LaZn2 in Imma, +1.5% biaxial strain in the (010) plane by AM05 → volume 21.6 Å³/atom; vs experiment: unstrained LaZn2 (Imma): volume 23.00 Å³/atom (diffraction)
C$_{18}$H$_{10}$Te$_4$ in P-1 by r2SCAN+D3(BJ) → volume 13.0 Å³/atom